At the r2SCAN+rVV10 level, C40 TaGe2(0001) deposited on C40 NbGe2(0001), lattice match 3 shows a work of separation of 4.13 J/m², a shortest distance across of 2.65 Å and a contact potential of 0.221 eV.
According to r2SCAN, WC-type NTa has a bulk modulus of 361 GPa. When NTa (P-6m2) is measured, the bulk modulus is 369 GPa (powder, synchrotron XRD in a diamond anvil cell to 41 GPa).
At the r2SCAN+rVV10 level, tetragonal MgF2(100) deposited on half-Heusler ZrCoBi(110) shows a work of separation of 0.542 J/m², a shortest distance across of 2.29 Å and an interface dipole of 0.174 eV.
According to r2SCAN, Fe4GaMn (#2) has a largest atomic moment of 3.43 μB, a magnetisation of 2.15 T, a size of the spin polarisation at Fermi level of 42 % and a lead of parallel spins over the best other order of 59 meV per magnetic atom.
At the r2SCAN level, FeGaMn (#62) shows a bulk modulus of 126 GPa.
According to r2SCAN+rVV10, trigonal HfTe2(0001) deposited on hexagonal ZnS(0001)A has a shortest distance across of 3.42 Å and an interface dipole of 0.0182 eV.
At the r2SCAN level, Sb4Ta5 (#87) shows a formation energy of -0.2 eV per atom.
At the r2SCAN level, the Ca3Zr–amorphous ZrO2 interface (remark: a learned potential made the glass) shows a work function of the parted electrode of 2.88 eV.
At the r2SCAN+rVV10 level, hexagonal Sr(0001) deposited on trigonal CaZn2As2(0001), lattice match 3 (remark: this method failed a lab check: work of separation) shows a work of separation of 1.66 J/m².
At the r2SCAN level, the Pb/InGaP2(110) contact shows an interface energy of 0.610 J/m².
At the r2SCAN+rVV10 with HSE06 band edges level, orthorhombic Ag3AsS4(010) covered by orthorhombic ZrPtGe(001) (remark: this method failed a lab check: a barrier's change between two metals on one substrate) shows an electron barrier of 0.361 eV and a hole barrier of 1.23 eV.
At the r2SCAN+rVV10 level, I4/mmm In(101) on P6/mmm ThNi2(10-10) shows a work of separation of 2.91 J/m², a shortest distance across of 2.56 Å and a contact potential of -0.802 eV.
At the a dielectric-dependent hybrid with spin–orbit coupling level, the junction between Sr0.5Pb0.5HfO3 and BaSn0.5Ge0.5O3 (substrate: PbHf0.25Sn0.75O3(001)) shows a hole barrier from the first layer into the second of 0.888 eV, a theoretical first layer's gap of 4.23 eV and a theoretical second layer's gap of 1.74 eV.
At the r2SCAN level, NaNi4Zn8 (110) (#139) (no spin) shows a surface energy of 1.3 J/m².
According to r2SCAN+rVV10 with HSE06 band edges, R-3m Sr3P2O8(0001) on P3121 GaPO4(0001) has a valence offset (film less substrate) of 0.433 eV and a conduction offset (film less substrate) of 1.25 eV.
According to r2SCAN+rVV10, rock-salt NdTe(100) deposited on chalcopyrite CuInTe2(001) has a shortest distance across of 3.07 Å and an interface dipole of -2.19 eV.
At the r2SCAN+rVV10 with HSE06 band edges level, a film of cubic Ca3BiN(100) on cubic CaTe(100) shows a valence offset (film less substrate) of 1.27 eV and a conduction offset (film less substrate) of -0.0492 eV.
According to r2SCAN+rVV10, δ-Ni2Si(100) deposited on bcc W(100) has a work of separation of 5.52 J/m², a shortest distance across of 2.42 Å and a contact potential of 0.319 eV.
According to r2SCAN+rVV10, hexagonal MoC(10-10) deposited on tetragonal RbAgO(110) (remark: this method failed a lab check: work of separation) has a work of separation of 0.737 J/m².
According to r2SCAN+rVV10, hexagonal InGaO3(0001) deposited on rock-salt LuN(100), lattice match 2 has a work of separation of 1.42 J/m², a shortest distance across of 1.98 Å and an interface dipole of 0.562 eV.
According to r2SCAN+rVV10 with HSE06 band edges, a film of cubic SrO(100) on α-Cr2O3(01-12) has a valence offset (film less substrate) of -0.796 eV and a conduction offset (film less substrate) of -0.566 eV.
At the r2SCAN+rVV10 level, Fm-3m Pt(111) on Pnnm Bi2O2S(110), fit 2 (remark: this method failed a lab check: work of separation) shows a work of separation of 1.38 J/m².
According to r2SCAN+rVV10, tetragonal Sn(101) deposited on tetragonal V5Si3(101) has a work of separation of 2.71 J/m², a shortest distance across of 2.70 Å and a contact potential of 0.208 eV.
At the r2SCAN+rVV10 with HSE06 band edges level, a film of trigonal MgO2H2(0001) on orthorhombic Sr2Ge(100) shows a valence offset (film less substrate) of -5.28 eV and a conduction offset (film less substrate) of 0.480 eV.
According to HSE06 with r2SCAN's spin-orbit shift, a vertical Mg(OH)2/HfSe2 heterostructure of monolayers (remark: unreliable, as it has next to no gap) has a theoretical lower sheet's gap of 1.13 eV and a theoretical upper sheet's gap of 4.69 eV.
At the r2SCAN+rVV10 level, I4/m Nb4N5(001) on Pm-3n V3Si(100) shows a work of separation of 3.66 J/m², a shortest distance across of 1.98 Å and a contact potential of -0.716 eV.
At the r2SCAN+rVV10 with HSE06 band edges level, a film of tetragonal AgLaOS(102) on cubic CdS(110) shows a valence offset (film less substrate) of 0.459 eV and a conduction offset (film less substrate) of 0.743 eV.
According to r2SCAN+rVV10, monolayer MoSi2N4 on TaSe2 has a unrelaxed work of separation of 0.304 J/m², a spacing of 3.36 Å, a work function of the contact of 5.61 eV and a change of vacuum level on adding the sheet of -0.240 eV.
At the r2SCAN+rVV10 level, cubic RbCaF3(100) deposited on cubic Lu2O3(100) shows a work of separation of 1.72 J/m², a shortest distance across of 2.11 Å and an interface dipole of -1.02 eV.
At the r2SCAN+rVV10 level, orthorhombic TiSi(110) deposited on fcc Co(100) shows a work of separation of 3.76 J/m², a shortest distance across of 2.26 Å and a contact potential of -0.368 eV.
According to r2SCAN, Ge3Y5 (#193) has a magnetic moment of 0.0 μB per atom.
According to r2SCAN+rVV10 with HSE06 band edges, I41/a BaMoO4(001) on P4mm PbTiO3(100) has a valence offset (film less substrate) of -2.63 eV and a conduction offset (film less substrate) of 0.0330 eV.